crystal & symmetry & case & method & remark & result & experimental value \\
\hline
CaSeO₄ (calcium selenate) & No. 141 & - & PBEsol & - & bulk modulus K 72 GPa & - \\
Cs5H3F2 & C2/m & - & r2SCAN+D4 & - & volume per atom 29 Å³ per atom & - \\
Sr₂IrCd & No. 8 & - & SCAN+rVV10 & - & calculated band gap 0.0 eV & - \\
Sr₂Sc & No. 139 & - & rSCAN & - & volume per atom 42 Å³ per atom & - \\
LuRuSn & P4/nmm & - & PET-OMat-S (machine-learned potential) & - & softest optical mode frequency at q = 0 (negative if unstable) 73.48 cm⁻¹ & - \\
rhombohedral beta-CuCNS & - & - & vdW-DF-cx & - & volume per atom 17 Å³ per atom & CuCNS (Pbca): volume 16.53 Å³/atom (diffraction) \\
CdInGaTe₂S₂ & No. 1 & on the lattice of ZnInGaTe2S2 & PBEsol & without LO-TO splitting & top zone-centre optical mode 335 cm⁻¹ & - \\
InTe & R3m & -4.5% biaxial strain in the (0001) plane, other dimensions held & PET-MAD-S 1.6+D3(BJ) (machine-learned potential) & - & softest optical mode frequency at q = 0 (negative if unstable) 34.32 cm⁻¹ & - \\
AlScZr₂ & No. 25 & - & LDA & - & calculated band gap 0.0 eV & - \\
CaF2 & Pnnm & - & PET-MAD-S 1.6 (machine-learned potential) & - & volume per atom 16 Å³ per atom & CaF2 (Fm-3m): volume 13.59 Å³/atom (diffraction) \\
Ti₃MoCN & No. 44 & - & MACE-MPA-0 (machine-learned potential) & - & arithmetic mean of the Voigt and Reuss shear moduli 91.89 GPa; modulus of elasticity (Hill average) 233.8 GPa; Poisson's ratio ν_H in the Hill approximation 0.272; speed of sound (longitudinal, polycrystalline) 7.185 km/s; shear sound speed (polycrystalline) 4.021 km/s; θ_D from the mean sound velocity 567.7 K & - \\
FeSi-type cobalt monosilicide & - & +1.2% uniaxial strain along [110] & PBEsol & - & energy difference ΔE with respect to the unstrained lattice 1.516 meV atom⁻¹; σ_uniaxial (tensile > 0) 3.791 GPa & - \\
MgLu₂HfO₆ & No. 148 & - & r2SCAN & - & enthalpy of formation -3.6 eV per atom & - \\
ZrTaV₂Ge₂ & No. 99 & - & HSE06 & - & calculated band gap 0.0 eV & - \\
Li₂MgZnAs₂ & No. 115 & - & rev-vdW-DF2 & - & enthalpy of formation -0.6 eV per atom & - \\
TiNbMoCu & No. 216 & - & HSEsol & - & calculated band gap 0.0 eV & - \\
Y3Zn2In & P4/mmm & - & SevenNet-0 (machine-learned potential) & - & volume per atom 24 Å³ per atom & - \\
TaRhCo & No. 194 & - & PBEsol & - & enthalpy of formation -0.4 eV per atom & - \\
MgCN2 & P63/mmc & +6.75% shear strain between [1-100] and [0001] & PBEsol & - & low-frequency dielectric constant 9 & - \\
In₄NAs₂P & No. 160 & - & AM05 & doubtful: it includes the strain energy of another functional's geometry & enthalpy of formation 0.0 eV per atom & - \\
SrMo₂Si₂C & No. 123 & - & HSE06 & without LO-TO splitting & top zone-centre optical mode 550 cm⁻¹ & - \\
CuAgIn₂S₄ & No. 82 & - & PBEsol & without LO-TO splitting & top zone-centre optical mode 315 cm⁻¹ & - \\
LiHfRhPb & No. 216 & - & LDA & - & softest optical mode frequency at q = 0 (negative if unstable) 133.3 cm⁻¹ & - \\
AgAl₇ & No. 123 & - & TPSS & - & volume per atom 16 Å³ per atom & - \\
Pt4S3Se5 & P3m1 & +3% biaxial strain in the (0001) plane & r2SCAN & - & calculated band gap 0.0 eV & - \\
Fr₂HfF₆ & No. 164 & - & r2SCAN & - & softest optical mode frequency at q = 0 (negative if unstable) 42.93 cm⁻¹; average electronic part of the relative permittivity 2.316; isotropically averaged refractive index n(λ → ∞) 1.522; n_e − n_o -0.027 & - \\
CaHfSb2 & Cm & - & r2SCAN & - & volume per atom 28 Å³ per atom & - \\
Pb₂Sb₂O₇ (Naples yellow) & No. 74 & - & evGW0@r2SCAN & - & calculated E_g^dir 3.439 eV & - \\
Nb₃V₂Ge & No. 65 & - & PBEsol & - & density of states N(E) averaged over approximately E_F ± 0.4 eV 1.023 states/eV per atom; max. Γ phonon freq. (computed cell) 278.3 cm⁻¹; excess enthalpy over a mechanical mixture of Cmmm V₅Ge and Cmmm Nb₅Ge 55.10 meV atom⁻¹ & - \\
BaLaCd₂Sn₂ & No. 164 & - & PBEsol & - & enthalpy of formation -0.6 eV per atom & - \\
Na₂Li₂SrP₂ & No. 166 & - & LDA & - & enthalpy of formation -0.7 eV per atom & - \\
Y₃Fe₂Hg & No. 123 & - & r2SCAN & not the ground state; doubtful: it relaxed to a cell whose proportions differ from the given one's by over 8%; without LO-TO splitting & top zone-centre optical mode 185 cm⁻¹ & - \\